DFT results

| formula | symmetry | case | experiment | theory | remark | result |
|---|---|---|---|---|---|---|
| TaIr2RuO8 | Cmm2, orthorhombic | - | - | PET-OMat-S (machine-learned potential) | without LO-TO splitting | top optical phonon 772 cm⁻¹ |
| ordered Zr0.5Hf0.5Fe2 | F-43m, cubic | - | - | PET-OMat-S (machine-learned potential) | - | volume 14.2 Å³ per atom |
| CdSn4SSe4 | Imm2 | - | - | PBEsol | - | energy of formation -0.50 eV per atom |
| Mg2CdZnO4 | Cm | - | - | PBE | - | lattice constant a 12.23 Å; lattice constant b 3.380 Å; lattice constant c 5.846 Å; density 4.527 g/cm³; mean distance to the nearest neighbour 2.016 Å; β of the conventional cell 118.2 ° |
| ordered Ga0.5Al0.5Sb | Cm, monoclinic | - | - | r²SCAN | - | density of states within about 0.2 eV of the Fermi level 0.370 states/eV per atom |
| VWO4 | I-4m2, tetragonal | - | - | PBE | - | energy of formation -2.08 eV per atom |
| ordered Ga0.6Al0.4N | R3m, rhombohedral | - | - | r²SCAN+rVV10 | - | mean electron mass 0.23 electron masses |
| ScInO3 | Cc | on the lattice of ScBiO3 | - | PBEsol | doubtful | hole mass (harmonic mean over directions) 1.620 m_e |
| ScP | Fm-3m | on the lattice of ScAs | - | r²SCAN | without LO-TO splitting | top optical phonon 244 cm⁻¹ |
| Ni2CoRu2Si10 | R3m, rhombohedral | 8 GPa | - | PBEsol | - | density of states within about 0.4 eV of the Fermi level 0.317 states/eV per atom |
| RhPtPb4 | I422 | +6.75% shear strain between [001] and [110] | - | r²SCAN | - | computed band gap 0.00 eV |
| Be12Fe | I4/mmm | on the lattice of Be12Ti | - | PBE | - | density of states within about 0.4 eV of the Fermi level 0.228 states/eV per atom; spin polarisation near the Fermi level -10.55 % |
| Ag | Fm-3m | at 1.5 GPa | Ag (Fm-3m) at ambient pressure: plasma energy = 9.1 eV (Drude, interband term separate) | LAK | - | density of states within about 0.2 eV of the Fermi level 0.271 states/eV per atom; mean Fermi velocity 14.46 10⁵ m/s; Drude plasma energy (mean over directions) 9.025 eV; resistivity times mean free path, ρλ (mean over directions) 8.987 10⁻¹⁶ Ω m² |
| Li2GeTeO6 | R3, rhombohedral | under biaxial strain of +1% in the (0001) plane | unstrained Li2GeTeO6 (R3): band gap = 4.65 eV (powder, diffuse reflectance) | LAK | - | computed smallest direct gap 2.770 eV |
| TaVC2 | P-6m2, hexagonal | - | - | SevenNet-l3i5 (machine-learned potential) | - | volume 12.2 Å³ per atom |
| wurtzite CdTe | P63mc | -2% biaxial strain in the (0001) plane | - | Stillinger-Weber (force field) | - | energy relative to the unstrained cell 5.102 meV/atom; mean in-plane stress, positive in tension -1.215 GPa |
| ordered Ga1.5Al0.5O3 | Cm, monoclinic | +3% uniaxial deformation along [001] | - | CHGNet 0.3.0 (machine-learned potential) | - | energy relative to the unstrained cell 4.864 meV/atom; uniaxial stress, positive in tension 4.815 GPa |
| ordered W0.5Mo0.5O3 | Amm2, orthorhombic | - | - | vdW-DF-cx | - | energy of formation -2.22 eV per atom |
| Ti2SrPbO6 | Fm-3m, cubic | - | - | r²SCAN | doubtful: it includes the strain energy of another functional's geometry | energy of formation -3.03 eV per atom |
| ordered RbCl0.6Br0.4 | Immm, orthorhombic | - | - | PET-OMat-S (machine-learned potential) | - | lowest optical phonon at the zone centre (negative if imaginary) 35.14 cm⁻¹ |
| ordered Ta0.5Nb0.5As0.5P0.5 | Imm2, orthorhombic | +3% uniaxial deformation along [100] | - | PET-MAD-S 1.6 (machine-learned potential) | - | volume 16.9 Å³ per atom |
| FeRbCl4 | P4/mmm, tetragonal | - | - | LDA | - | largest spin moment on one atom 3.450 μB |
| ordered ZrS0.5SeTe0.5 | P3m1, trigonal | +2% uniaxial deformation along [1-100] | - | rev-vdW-DF2 | - | computed band gap 0.00 eV |
| Sr2N | R-3m | - | - | PET-MAD-S 1.6 (machine-learned potential) | - | volume 29.3 Å³ per atom |
| Mg4As2S | P3m1, trigonal | ordered, space group P3m1, 25% unlike pairs | - | PET-OMat-S (machine-learned potential) | - | energy of formation -0.56 eV per atom |
| Ru2GeSi | P4/mmm | - | - | PBEsol | - | energy of formation -0.49 eV per atom |
| InAlAsSb | Pmm2 | on the lattice of InGaAsSb | - | PBE | doubtful: the gap is so narrow that the bands may be crossed or inverted | computed band gap 0.02 eV |
| ZnCdMg4O6 | P-3m1, trigonal | +2% uniaxial deformation along [11-20] | - | LDA | - | computed band gap 1.97 eV |
| Ga2CdZn2GeO8 | Cm, monoclinic | -1% uniaxial deformation along [010] | - | PBE | - | computed band gap 0.60 eV |
| monoclinic NbAlO4 | - | under +5.4% shear between [001] and [010] | - | HSE06@PBE | - | computed band gap 5.64 eV |
| Ti3P2S3 | P-62m, hexagonal | -1.5% biaxial strain parallel to (0001), zero out-of-plane strain | - | PBE | - | density of states within about 0.2 eV of the Fermi level 0.300 states/eV per atom; energy relative to the unstrained cell 8.024 meV/atom; mean in-plane stress, positive in tension -5.118 GPa |
| ordered Sc0.25Ga0.25Al0.5N | Pm, monoclinic | - | - | PW91 | - | volume 12.0 Å³ per atom |